Computed values

Formula	Space group	System	Functional	Result	experiment
triclinic Fe₃Al₃Si₂	P1, No. 1	-	DFT-r2SCAN	G-modulus 98 GPa; Young's modulus E 241 GPa	-
TbCu2In	Fm-3m	temperature: 300	PET-OMat, anharmonic (SCPH), on a structure that the potential relaxed and DFT didn't	static ω_min in the supercell (SCPH, ML potential, T = 300 K) 36 1/cm; lowest cell-doubling ω_static (SCPH, 300 K, MLIP) 36 1/cm; σ^A (300 K, SCPH, MLIP, incl. zero-point motion) 0.27; vibrational free energy at room temperature from SCPH with a machine-learned potential -54.6 meV/atom; dynamical stabilization temperature (SCPH, machine-learned potential) 0.0 K; σ^A (300 K, SCPH, MLIP, no zero-point motion) 0.26	-
tetragonal ZnAl₂SnAs₄	I-42m, No. 121	(102) surface	r²SCAN+rVV10	E_vac − E_VBM 5.4 eV	-
orthorhombic CaY₂O₄	Pnma, No. 62	-	DFT-r2SCAN	E_f -3.6 eV atom⁻¹	-
cubic nickel germanate	Fd-3m, No. 227	-	r²SCAN+U	maximum local magnetic moment 1.70 Bohr magnetons; saturation magnetisation μ_0M_s 0.00 T; ferromagnetic stabilization energy relative to the lowest competing magnetic order -3 meV per magnetic atom	ordered moment = 2.2 μB (cubic, for Ni, 4.2 K)
orthorhombic ZnSbTe	Pnma, No. 62	(001) surface	DFT-r2SCAN	work function φ 5.2 eV	-
orthorhombic Na₂AlWO₅F	Imma, No. 74	-	DFT-r2SCAN	E_f -2.6 eV atom⁻¹	-
orthorhombic iron tetraboride	Pnnm, No. 58	-	DFT-r2SCAN	mean atomic volume 7 A^3/atom	volume = 7.28 Å³/atom (diffraction)